First-principles data

CsRbKNaS<sub>2</sub> (space group #25) by r2SCAN meta-GGA -> static ε<sub>r</sub> 10.5
RbBa<sub>2</sub>O<sub>6</sub>At (space group #148) by r2SCAN meta-GGA -> static ε<sub>r</sub> 12.0
Na<sub>2</sub>BeGeSe<sub>3</sub>S (space group #1), (001) plane strained biaxially by +1.5%, remaining dimensions unchanged by DFT (PBEsol) -> static ε<sub>r</sub> 11.2
alpha-gallium sesquioxide, -2.4% (10-10) biaxial strain by DFT (PBEsol) -> static ε<sub>r</sub> 14.2 [lab value: Ga2O3 (alpha, corundum, R-3c): static permittivity = 18.01 (film, along c, 300 K, infrared ellipsometry with LST relation)]
ScVO<sub>4</sub> (scandium orthovanadate) (space group #13), at 12 GPa by DFT (PBEsol) (remark: doubtful: two programs disagree under PBEsol) -> static ε<sub>r</sub> 22.0
Rb<sub>2</sub>K<sub>2</sub>Na<sub>4</sub>Se<sub>3</sub>S (space group #107) by DFT (PBEsol) -> static ε<sub>r</sub> 9.7
MgBeZn<sub>2</sub>Se<sub>4</sub> (space group #156) by DFT (PBEsol) -> static ε<sub>r</sub> 9.0
Fr2NbSeCl5 (space group I4mm), +3% uniaxial strain along [001] by DFT (PBEsol) -> static ε<sub>r</sub> 7.4